We ran DFT (PBE) on ZnLa (space group Pm-3m) and found that its density of states within about 0.2 eV of the Fermi level is 1.071 states/eV per atom, its mean Fermi velocity is 4.008 10⁵ m/s, its shear modulus (Hill average) is 25.40 GPa, its Young's modulus (Hill average) is 64.58 GPa, its elastic constant C11 is 68.87 GPa and its elastic constant C12 is 36.18 GPa. When CuIn (space group P4/nmm) is calculated with r2SCAN meta-GGA, the density of states within about 0.2 eV of the Fermi level is 0.368 states/eV per atom and the mean Fermi velocity is 11.69 10⁵ m/s. When L12 Ag3Mg (space group Pm-3m) (-2.4% biaxial strain parallel to (001)) is calculated with DFT (PBEsol), the density of states within about 0.2 eV of the Fermi level is 0.275 states/eV per atom, the mean Fermi velocity is 11.81 10⁵ m/s, the Drude plasma energy (mean over directions) is 8.720 eV, the Drude plasma energy (in the basal plane) is 8.590 eV, the Drude plasma energy (along c) is 8.973 eV and the resistivity times mean free path, ρλ (mean over directions) is 8.452 10⁻¹⁶ Ω m². When Ta3Si (space group Pm-3n) (using the V3Si cell parameters) is calculated with DFT (PBEsol), the density of states within about 0.2 eV of the Fermi level is 0.716 states/eV per atom. When fcc aluminum is calculated with DFT (PBE), the density of states within about 0.2 eV of the Fermi level is 0.408 states/eV per atom and the mean Fermi velocity is 14.18 10⁵ m/s. When rocksalt scandium antimonide (space group Fm-3m) is calculated with DFT (PBEsol), the density of states within about 0.2 eV of the Fermi level is 0.183 states/eV per atom, the mean Fermi velocity is 7.003 10⁵ m/s, the Drude plasma energy (mean over directions) is 3.052 eV and the resistivity times mean free path, ρλ (mean over directions) is 37.29 10⁻¹⁶ Ω m². When TiNi2Pt (space group Fm-3m) is calculated with r2SCAN meta-GGA, the density of states within about 0.2 eV of the Fermi level is 0.699 states/eV per atom and the mean Fermi velocity is 2.800 10⁵ m/s. We ran WC on body-centered cubic niobium metal and found that its density of states within about 0.2 eV of the Fermi level is 1.485 states/eV per atom, its mean Fermi velocity is 5.721 10⁵ m/s, its Drude plasma energy (mean over directions) is 9.415 eV and its resistivity times mean free path, ρλ (mean over directions) is 3.841 10⁻¹⁶ Ω m². When Nb (Im-3m) is measured, the plasma energy is 7.91 eV (from infrared Drude fit, optical) and the product of resistivity and mean free path is 3.7 10⁻¹⁶ Ω m² (the empirical constant of Goodman and Kuhn). When A15 V3Ge (space group Pm-3n) is calculated with DFT (PBEsol), the density of states within about 0.2 eV of the Fermi level is 1.483 states/eV per atom. We ran RPBE on Zr2Nb2CN (space group P4mm) (using the Nb2W2CN cell parameters) and found that its density of states within about 0.2 eV of the Fermi level is 0.712 states/eV per atom. We ran DFT (PBE) on PdRuHfSi2 (space group I-4m2) (using the HfRuNiSi2 cell parameters) and found that its density of states within about 0.2 eV of the Fermi level is 0.371 states/eV per atom. When alpha-tin (+2.4% biaxial strain in (111), no Poisson relaxation) is calculated with DFT (PBEsol), the density of states within about 0.2 eV of the Fermi level is 0.100 states/eV per atom, the energy relative to the unstrained cell is 11.41 meV/atom and the mean in-plane stress, positive in tension is 2.086 GPa. When W2Co (space group Fm-3m) is calculated with r2SCAN meta-GGA, the density of states within about 0.2 eV of the Fermi level is 1.361 states/eV per atom, the mean Fermi velocity is 3.638 10⁵ m/s, the Drude plasma energy (mean over directions) is 6.419 eV and the resistivity times mean free path, ρλ (mean over directions) is 6.131 10⁻¹⁶ Ω m². We ran DFT (PBEsol) on Ni2YSi2 (space group I4/mmm) (using the YPd2Si2 cell parameters) and found that its density of states within about 0.2 eV of the Fermi level is 0.690 states/eV per atom. We ran DFT (PBEsol) on face-centered cubic iridium (P = 12 GPa) and found that its density of states within about 0.2 eV of the Fermi level is 0.873 states/eV per atom, its mean Fermi velocity is 8.164 10⁵ m/s, its shear modulus (Hill average) is 269.0 GPa, its Young's modulus (Hill average) is 672.8 GPa, its elastic constant C11 is 730.0 GPa and its elastic constant C12 is 309.2 GPa. Measurements on Ir (Fm-3m) at ambient pressure find a shear modulus of 220.6 GPa and a C12 of 242 GPa (single crystal, 300 K). Measurements on Ir (fcc, Fm-3m) at ambient pressure find a Young's modulus of 538 GPa and a C11 of 580 GPa (298 K). When W2ZrHfN4 (space group I-4m2) is calculated with r²SCAN+SOC, the density of states within about 0.2 eV of the Fermi level is 0.507 states/eV per atom. We ran DFT (PBEsol) on MoW3 (space group P4/mmm) and found that its density of states within about 0.2 eV of the Fermi level is 0.526 states/eV per atom, its shear modulus (Hill average) is 148.9 GPa, its Young's modulus (Hill average) is 385.5 GPa, its elastic constant C11 is 506.8 GPa, its elastic constant C12 is 230.1 GPa and its elastic constant C13 is 201.5 GPa. We ran DFT (PBEsol) on Ta2AsP (space group P-6m2) and found that its density of states within about 0.2 eV of the Fermi level is 0.147 states/eV per atom, its shear modulus (Hill average) is 125.5 GPa, its Young's modulus (Hill average) is 311.8 GPa, its elastic constant C11 is 288.2 GPa, its elastic constant C12 is 115.1 GPa and its elastic constant C13 is 160.1 GPa. When NbRu3Al2 (space group P-3m1) is calculated with optB88-vdW, the density of states within about 0.2 eV of the Fermi level is 0.474 states/eV per atom. We ran optB86b-vdW on Ag2BaAs2 (space group I4/mmm) (using the BaPd2As2 cell parameters) and found that its density of states within about 0.2 eV of the Fermi level is 0.328 states/eV per atom. When CsCl-type CuPd ([110] axis strained uniaxially by -1%) is calculated with r2SCAN meta-GGA (remark: doubtful), the density of states within about 0.2 eV of the Fermi level is 0.577 states/eV per atom. When TaAgPtRu (space group F-43m) is calculated with DFT (PBE) (remark: doubtful), the density of states within about 0.2 eV of the Fermi level is 0.200 states/eV per atom. We ran rev-vdW-DF2 on AlB2-type niobium diboride (space group P6/mmm) and found that its density of states within about 0.2 eV of the Fermi level is 0.345 states/eV per atom and its mean Fermi velocity is 8.159 10⁵ m/s. We ran DFT (PBEsol) on fcc zirconium and found that its density of states within about 0.2 eV of the Fermi level is 1.426 states/eV per atom, its mean Fermi velocity is 5.074 10⁵ m/s, its Drude plasma energy (mean over directions) is 6.890 eV and its resistivity times mean free path, ρλ (mean over directions) is 5.684 10⁻¹⁶ Ω m². We ran PW91 on rocksalt scandium monosulfide (space group Fm-3m) (P = 4 GPa) and found that its density of states within about 0.2 eV of the Fermi level is 0.514 states/eV per atom, its mean Fermi velocity is 7.412 10⁵ m/s, its Drude plasma energy (mean over directions) is 6.718 eV and its resistivity times mean free path, ρλ (mean over directions) is 8.531 10⁻¹⁶ Ω m². We ran DFT (PBEsol) on Nb3Sb (space group Pm-3n) ([001] axis strained uniaxially by -3.6%) (remark: doubtful) and found that its density of states within about 0.2 eV of the Fermi level is 0.470 states/eV per atom. We ran DFT (PBE) on B2 ScCu (space group Pm-3m) and found that its density of states within about 0.2 eV of the Fermi level is 0.703 states/eV per atom, its mean Fermi velocity is 4.794 10⁵ m/s, its shear modulus (Hill average) is 41.04 GPa, its Young's modulus (Hill average) is 106.5 GPa, its elastic constant C11 is 131.6 GPa and its elastic constant C12 is 65.96 GPa. When Ru2GeSi (space group Fm-3m) is calculated with DFT-LDA, the density of states within about 0.2 eV of the Fermi level is 0.156 states/eV per atom and the mean Fermi velocity is 8.992 10⁵ m/s. We ran DFT (PBEsol) on rocksalt yttrium arsenide and found that its density of states within about 0.2 eV of the Fermi level is 0.116 states/eV per atom, its Drude plasma energy (mean over directions) is 2.534 eV and its resistivity times mean free path, ρλ (mean over directions) is 56.01 10⁻¹⁶ Ω m². When fcc copper (P = 12 GPa) is calculated with r2SCAN meta-GGA, the density of states within about 0.2 eV of the Fermi level is 0.275 states/eV per atom, the mean Fermi velocity is 11.61 10⁵ m/s, the Drude plasma energy (mean over directions) is 9.538 eV and the resistivity times mean free path, ρλ (mean over directions) is 6.304 10⁻¹⁶ Ω m². Experiment gives Cu (Fm-3m) at ambient pressure a plasma energy of 9.3 eV (bulk, Drude parameter). When VNb2N3 (space group P-6m2) (on the lattice of TaNb2N3) is calculated with r2SCAN meta-GGA (remark: doubtful), the density of states within about 0.2 eV of the Fermi level is 0.093 states/eV per atom. When LaAgSb2 (space group P4/nmm) is calculated with DFT-LDA (remark: doubtful), the density of states within about 0.2 eV of the Fermi level is 0.258 states/eV per atom.